| Formula | Space group | System | Method | Remark | Result | experiment |
|---|---|---|---|---|---|---|
| Ti₂CN | Pmmn, #59 | +1.6% [010] uniaxial strain | PBEsol | - | near-Fermi-level density of states (DOS, window half-width ≈ 0.2 eV) 0.294 states/eV per atom; E_strain 3.984 meV atom⁻¹; uniaxial stress σ (positive in tension) 8.316 GPa | - |
| TaWCrC | P3m1 | - | WC | doubtful: it includes the strain energy of another functional's geometry | relative energy vs. the P-3m1 ordering with 0% heteroatomic pairs -8.095 meV atom⁻¹ | - |
| open-framework Si (Si24) | Cmcm | -2.25% biaxial strain in the (001) plane | SCC-DFTB (tight binding) | - | volume 21.3 Å^3/atom | unstrained Si (Fd-3m): volume = 20.02 Å³/atom (diffraction) |
| LaPtSi | I41md | - | PBE | - | volume 22.6 Å^3/atom | - |
| LiCa₂LaTi₄O₁₂ | I4/mmm, #139 | - | LDA | - | volume 11.1 Å^3/atom | - |
| SbAlPAs | Pmm2 | - | PBE | - | near-Fermi-level density of states (DOS, window half-width ≈ 0.2 eV) 0.264 states/eV per atom; mean carrier speed at the Fermi energy 5.621 10⁵ m/s | - |
| WOS | Cmmm, #65 | [100] axis strained by +2%, remaining dimensions unchanged | PBEsol | - | avg. NN distance rNN 2.138 Å; d_min(S–first shell) 2.334 Å; maximum first-shell bond length around sulfur 2.371 Å | - |
| Ge₃Si₅C₄ | Pm, #6 | under biaxial strain of -2.4% in the (100) plane | PBE | doubtful | E_strain 9.679 meV atom⁻¹ | - |
| BaSr₂Sn₃O₉ | P4/mmm, #123 | under biaxial strain of -1.6% in the (001) plane | rigid-ion Morse (force field) | - | E_strain 7.216 meV atom⁻¹; mean biaxial stress (tension positive) -5.472 GPa | - |
| In₃AlO₆ | R3, #146 | under biaxial strain of -3.6% in the (0001) plane | HSE06@PBE | - | calculated direct band gap 3.653 eV | - |
| Ru₄GeC₃ | R3m, #160 | - | PBE | - | calculated Eg 0.00 eV | - |
| TbCoGa₃ | Pm-3m, #221 | - | PBE | 4f levels left out | calculated lowest unoccupied minus highest occupied band energy on the Brillouin-zone sampling grid (can exceed the band gap, 0 if smaller than 0.1 eV) 0.00 eV | - |